{"formula": "CuBC4N4", "sg": "P-43m", "case": "Ga substituting for C, 1 in 16", "xc": "DFT-r2SCAN", "calculated largest gap near EF [eV]": 1.568, "calculated HOMO-LUMO gap [eV]": 1.092}
{"formula": "ordered In₀.₈₇₅Ga₀.₁₂₅Se", "case": "neutral indium vacancy (V(In)) (site 3 of 3) in a sheet, periodic cell with 32 atoms", "xc": "DFT (LDA)", "remark": "doubtful", "WF [eV]": 5.77}
{"formula": "Cd3PtAu2", "sg": "P4/mmm", "xc": "DFT-r2SCAN", "cell volume per atom [Å^3/atom]": 18.3}
{"formula": "Ba₃ScTi₂O₉", "sg": "No. 164", "xc": "DFT-r2SCAN", "near-Fermi-level density of states (DOS, window half-width ≈ 0.4 eV) [states/eV per atom]": 0.436, "spin polarisation of the electronic states near the Fermi level [%]": -44.95, "largest local spin magnetic moment μ_spin [μB]": 0.200}
{"formula": "NaYSSe", "sg": "R3m", "case": "(11-20) surface, 8.0 Å film", "xc": "vdW-DF3-opt2", "ionization energy [eV]": 5.20}
{"formula": "FrYPo2", "sg": "P63/mmc", "case": "neutral H interstitial, 32-atom cell", "xc": "DFT-PBEsol", "remark": "doubtful: the moment doesn't fit the electron count, so bands are partly filled on this k-mesh", "M_tot per cell [μB]": 0.556, "largest local spin magnetic moment μ_spin [μB]": 0.126}
{"formula": "Sc2Co3Al", "sg": "R-3m", "xc": "AM05", "near-Fermi-level density of states (DOS, window half-width ≈ 0.4 eV) [states/eV per atom]": 1.254}
{"formula": "SrCa₂Ag₉", "sg": "No. 12", "case": "neutral antisite calcium on the silver sublattice (Ca(Ag)) (site 1 of 3), periodic cell with 36 atoms", "xc": "DFT-PBEsol", "near-Fermi-level density of states (DOS, window half-width ≈ 0.4 eV) [states/eV per atom]": 0.450}
{"formula": "Ca₂RuH₆", "sg": "No. 225", "case": "(111) face, 8.2 Å slab", "xc": "DFT-PBEsol", "specific surface energy [J m⁻²]": 0.59}
{"formula": "HfZrCrMn3", "sg": "R3m", "xc": "DFT (LDA)", "remark": "doubtful: it includes the strain energy of another functional's geometry", "energy relative to the composition-weighted average of Zr₂CrMn₃ and Hf₂CrMn₃ in their R3̄m forms [meV/atom]": 0.895}
{"formula": "YScGa", "sg": "No. 129", "xc": "DFT-PBEsol", "lattice constant a [Å]": 4.247, "cell length c [Å]": 7.726}
{"formula": "Mg2Cd3Te5", "sg": "Imm2", "observed": "Cd0.6Mg0.4Te (alloy, F-43m): band gap 2.35 eV (film, 5 K)", "xc": "HISS", "calculated direct gap Eg,dir [eV]": 2.491}
{"formula": "Fe₅Pt₂PdNi₂", "sg": "No. 47", "xc": "DFT-PBEsol", "near-Fermi-level density of states (DOS, window half-width ≈ 0.2 eV) [states/eV per atom]": 0.659, "spin polarisation of the electronic states near the Fermi level [%]": -45.54, "Hill-averaged shear modulus GH [GPa]": 96.12, "modulus of elasticity (Hill average) [GPa]": 251.2, "largest local spin magnetic moment μ_spin [μB]": 2.905, "VRH Poisson's ratio": 0.307}
{"formula": "Sc₅Co₂In₄", "sg": "No. 55", "case": "(100) face, 3.7 Å slab", "xc": "r2SCAN+rVV10", "WF [eV]": 3.34}
{"formula": "Ba5Sr2Au2", "sg": "P-3m1", "xc": "AM05", "calculated Eg [eV]": 0.00}
{"formula": "Ca₂Ru₂O₇", "sg": "No. 74", "case": "substitutional iron on the ruthenium site (Fe(Ru)) (site 1 of 2), 1 of 8 replaced", "xc": "DFT-PBEsol", "lattice constant a [Å]": 7.094, "b [Å]": 9.974, "cell length c [Å]": 7.331, "average nearest-neighbor distance at the 6-coordinate dopant site [Å]": 1.870, "ΔV_atom/V_atom [%]": -0.966}
{"formula": "V₇Mo₂", "sg": "No. 12", "case": "(100) face, 4.5 Å slab", "xc": "DFT-PBEsol", "near-Fermi-level density of states (DOS, window half-width ≈ 0.2 eV) [states/eV per atom]": 1.226}
{"formula": "Ca₂GeP₂", "sg": "No. 36", "case": "(100) face, 5.7 Å slab", "xc": "DFT-HSE06", "remark": "doubtful: it includes the strain energy of another functional's geometry", "specific surface energy [J m⁻²]": 0.79}
{"formula": "Au₄In", "sg": "No. 87", "case": "(100) face, 13.2 Å slab", "xc": "DFT-HSE06", "calculated Eg [eV]": 0.00}
{"formula": "PtSnS", "sg": "No. 29", "xc": "DFT-r2SCAN", "calculated Eg [eV]": 0.75}
{"formula": "WCo2Al", "sg": "P4/mmm", "case": "(110) surface, 5.7 Å film", "xc": "SOGGA", "near-Fermi-level density of states (DOS, window half-width ≈ 0.2 eV) [states/eV per atom]": 0.921}
{"formula": "Y₃Sc₂", "sg": "No. 166", "case": "neutral scandium vacancy (V(Sc)), periodic cell with 35 atoms", "xc": "DFT (LDA)", "near-Fermi-level density of states (DOS, window half-width ≈ 0.4 eV) [states/eV per atom]": 1.736}
{"formula": "BaNiO₃", "sg": "No. 186", "case": "(112̄0) face, 8.4 Å slab", "xc": "DFT-HSE06", "remark": "doubtful: it includes the strain energy of another functional's geometry", "specific surface energy [J m⁻²]": 0.94}
{"formula": "TiWNi₂Si₂", "sg": "No. 11", "case": "(010) face, 3.6 Å slab", "xc": "DFT (LDA)", "remark": "doubtful: it includes the strain energy of another functional's geometry", "specific surface energy [J m⁻²]": 2.73}